r2SCAN+rVV10 gives NaBe4P3 in P4/mmm (remark: without LO-TO splitting) an ω_max(Γ) of 632 cm⁻¹.
r²SCAN predicts that ReSeS in F-43m (remark: without LO-TO splitting) has an ω_max(Γ) of 473 cm⁻¹.
r²SCAN predicts that YTiTaO6 in P21/c (remark: without LO-TO splitting) has an ω_max(Γ) of 864 cm⁻¹.
r²SCAN gives Ca3B2N4 in Pm-3m (remark: without LO-TO splitting) an ω_max(Γ) of 1807 cm⁻¹.
r²SCAN predicts that MgS in F-43m (remark: without LO-TO splitting) has an ω_max(Γ) of 336 cm⁻¹. As measured, MgS (Fm-3m) has a highest zone-centre phonon of 240 cm⁻¹ (infrared spectroscopy).
r2SCAN+rVV10 gives Rb2ZrS4 in Pbca (remark: without LO-TO splitting) an ω_max(Γ) of 494 cm⁻¹.
r²SCAN gives AgNbO3 in C2/m (remark: without LO-TO splitting) an ω_max(Γ) of 848 cm⁻¹.
r²SCAN gives RbY(SeO3)2 in Pnma (remark: without LO-TO splitting) an ω_max(Γ) of 864 cm⁻¹.
r2SCAN+rVV10 predicts that Sc(SCN)Cl2 in Pmc21 (remark: without LO-TO splitting) has an ω_max(Γ) of 2158 cm⁻¹.
r²SCAN gives InTiTaO6 in P21/c (remark: without LO-TO splitting) an ω_max(Γ) of 846 cm⁻¹.
GGA-PBEsol gives Nd4Ti3O12 in R-3 (remark: without LO-TO splitting) an ω_max(Γ) of 757 cm⁻¹.
HSE gives NaLaO(OH)2 in P-1 (remark: without LO-TO splitting) an ω_max(Γ) of 3777 cm⁻¹.
r2SCAN+rVV10 gives LaAcI2Br4 in Pm (remark: without LO-TO splitting) an ω_max(Γ) of 150 cm⁻¹.
r2SCAN+rVV10 predicts that Tl2BrCl in Fm-3m (remark: without LO-TO splitting) has an ω_max(Γ) of 119 cm⁻¹.
r²SCAN gives LuPO4 in P6222 (remark: without LO-TO splitting) an ω_max(Γ) of 1141 cm⁻¹. As measured, LuPO4 (I41/amd) has a highest zone-centre phonon of 1067 cm⁻¹ (295 K, micro-Raman).
r²SCAN gives Ba3Al2N4 in Pnna (remark: without LO-TO splitting) an ω_max(Γ) of 694 cm⁻¹.